First-principles data

Task: estimate the DFT (LDA) result for a Se-on-S substitution (SeS) (site 1 of 2) in SnS [P4/m, no. 83] (1 in 16).
Answer: substitutional energy 0.23 eV

Q: What does DFT-HSE06 give for a (100) slab of NaLiZnO2 [C2/m, no. 12] (5.3 Å film)?
A: The calculated direct gap E_g,dir is 3.383 eV.

Q: What does mBEEF give for neutral Al on the Mn site (AlMn) in Mn2AgAl3 [P4/mmm, no. 123] (24-atom cell)?
A: The DOS within ~0.4 eV of E_F is 0.395 states/eV per atom, the spin polarization ratio near the Fermi energy is -12.86 %, the net μ_spin per cell is 19.97 μB and the largest on-site spin moment is 3.089 μB.

Q: What does DFT-PBEsol give for a (110) slab of Nb4Ru5Zn [P4/mmm, no. 123] (8.9 Å film)?
A: The work function Φ is 4.56 eV.

Q: What does DFT (LDA) give for a (100) slab of LaScIn [P4/nmm, no. 129] (9.4 Å film) (remark: doubtful: the cells may differ in a second way, such as a distortion that only some of them made, so their differences needn't come from the stated change)?
A: The DOS within ~0.2 eV of E_F is 1.455 states/eV per atom.

Task: estimate the PBEsol+DMFT result for YTi2Ru3 [P4/mmm, no. 123].
Answer: maximum long-time d-shell magnetic moment in the paramagnetic phase 0.034 μB, maximum equal-time d-shell moment 1.546 μB and mass enhancement m*/m 1.104

Task: estimate the DFT-HSE06 result for a (110) slab of delta-LiAlO2 (6.9 Å film).
Answer: calculated direct gap E_g,dir 5.045 eV

Task: estimate the DFT (LDA) result for a two-dimensional structure of VCdI4 [C2/m, no. 12] (2 layers).
Answer: E_vac − E_VBM 4.76 eV

Q: What does DFT-r2SCAN give for Au substituting for Ag in Ti4AgC3 [P63/mmc] (25% Au)?
A: The unit-cell edge length a is 3.072 Å, the unit-cell parameter c is 23.80 Å, the ⟨d⟩ from the doped site to its 12 NNs is 2.971 Å and the relative change in volume per atom is -0.329 %.

Q: What does DFT-HSE06 give for hexagonal SrAl2O4 [P63, no. 173]?
A: The calculated widest gap in the density of states around E_F is 5.820 eV and the calculated gap between the highest occupied and lowest unoccupied levels is 5.820 eV.
As measured, SrAl2O4 (P21) has a band gap of 6.5 eV.

Q: What does DFT-PBEsol give for a Gd-on-Ti substitution (GdTi) in LN-type ZnTiO3 (1 in 8)?
A: The unit-cell edge length a is 5.114 Å, the unit-cell parameter c is 13.94 Å, the ⟨d⟩ from the doped site to its 3 NNs is 2.163 Å and the relative change in volume per atom is 3.373 %.

Task: estimate the DFT-PBEsol result for W substituting for Sc in rock-salt ScS [Fm-3m] (1 in 16).
Answer: DOS within ~0.4 eV of E_F 0.526 states/eV per atom

Task: estimate the DFT-r2SCAN result for a (110) slab of Mg4AgGa5 [P4/mmm, no. 123] (6.3 Å film).
Answer: mean nearest-neighbor separation 2.867 Å, distance between the top and bottom atomic planes of the slab 4.521 Å and shortest interatomic distance d_min 2.771 Å

Task: estimate the DFT-PBEsol result for a Cl-on-Se substitution (ClSe) (site 5 of 6) in Rb2ZnP2Se6 [P-1, no. 2] (1 in 24).
Answer: net μ_spin per cell 1 μB and largest on-site spin moment 0.203 μB

Task: estimate the PET-OMat-S (machine-learned potential) result for V6CuAg3 [Amm2, no. 38].
Answer: G_H 38.16 GPa, Young's modulus E in the Hill approximation 104.4 GPa, frequency of the highest optical mode at Γ in the computed cell 304.2 cm-1, alloy formation enthalpy from the I4/mmm parent compounds V3Cu2 and V3Ag2 28.95 meV/atom, Poisson's ratio from the Hill-averaged bulk and shear moduli 0.368 and v_L (polycrystal) 4.827 km/s

Task: estimate the PBE0 result for In3Al2GaAs3Sb3 [P31m, no. 157].
Answer: mean atomic volume 28.6 Å^3/atom